According to TPSS, L10 VIr in P4/mmm (+5.4% shear strain between [110] and [001]) has an electronic DOS in a window of about ±0.2 eV centered on the Fermi energy of 1.086 states/eV per atom, a ⟨vF⟩ of 4.408 10⁵ m/s, an E_strained − E_unstrained of 20.74 meV/atom and a stress in shear of 8.952 GPa.
According to DFT (PBEsol), ε-titanium monoxide (-2.4% biaxial strain in the (10-10) plane, other dimensions held) has a lowest zone-center optical phonon frequency (negative if imaginary) of 262.6 cm⁻¹.
At the AM05 level, Be2CdZnS4 in P3m1 shows an average ε∞ of 5.740, a directionally averaged long-wavelength refractive index of 2.396 and a Δn (ne − no) of 0.106.
According to r2SCAN meta-GGA, Be3MgCd2Se6 in C2 has a me* of 0.20 m₀.
According to DFT (PBEsol), Ti2GaN in R3m, rhombohedral has a longitudinal sound speed in the polycrystalline material of 7.438 km/s, a vt (polycrystal) of 4.458 km/s and a θD from elastic constants of 629.8 K.
According to HSE06 hybrid DFT, MoPt2 in Immm, orthorhombic (-1.6% biaxial strain in the (100) plane) has an electronic DOS in a window of about ±0.2 eV centered on the Fermi energy of 0.472 states/eV per atom, a ⟨vF⟩ of 6.482 10⁵ m/s, an E_strained − E_unstrained of 14.50 meV/atom and an average in-plane stress (tensile positive) of -10.03 GPa.
At the GAM level, Mg2CuAgAl2 in C2/m, monoclinic shows a volume per atom of 17.1 Å3/atom.
At the DFT (PBEsol) level, SrCa2Se3 in P-3m1, trigonal shows a θD from elastic constants of 306.7 K.
According to r2SCAN meta-GGA, AuNiTe2 in R-3m, rhombohedral (on the lattice of AgNiTe2) has an electronic DOS in a window of about ±0.2 eV centered on the Fermi energy of 0.610 states/eV per atom, a ⟨vF⟩ of 6.524 10⁵ m/s, a direction-averaged Drude plasma frequency of 6.279 eV, a free-carrier plasma energy in the ab plane of 6.641 eV, a c-axis unscreened plasma energy of 5.485 eV and a ⟨ρλ⟩ (orientational average) of 9.344 10⁻¹⁶ Ω m².
At the r²SCANh level, InGa2AlAs4 in Pmm2, orthorhombic shows a computed E_gap of 1.36 eV.
According to r²SCAN-L, TiTaS3Se in P3m1, trigonal (remark: doubtful: it includes the strain energy of another functional's geometry) has a heat of formation of -1.26 eV/atom.
At the SevenNet-0+D3(BJ) (machine-learned potential) level, NbPO5 in P4/nmm (+0.8% biaxial strain in the (100) plane) (remark: without LO-TO splitting) shows a highest-frequency Γ mode without LO–TO splitting of 1100 cm⁻¹.
At the GFN1-xTB (tight binding) level, GeSn6C in P3m1, trigonal (+1.2% biaxial strain in the (0001) plane) shows a volume per atom of 27.0 Å3/atom.
According to GAM, CaAu2In in P4/mmm, tetragonal has a θD from elastic constants of 180.7 K.
Experiment gives unstrained MgTe (F-43m) a band gap of 3.5 eV (quoted in the Experimental column of Table 1). At the LC-ωPBE level, magnesium telluride in F-43m, cubic (-1.2% uniaxial strain along [110]) shows a computed direct gap Eg,dir of 7.823 eV.
According to rev-vdW-DF2, Al2IClBr4 in P1, triclinic has a heat of formation of -1.39 eV/atom.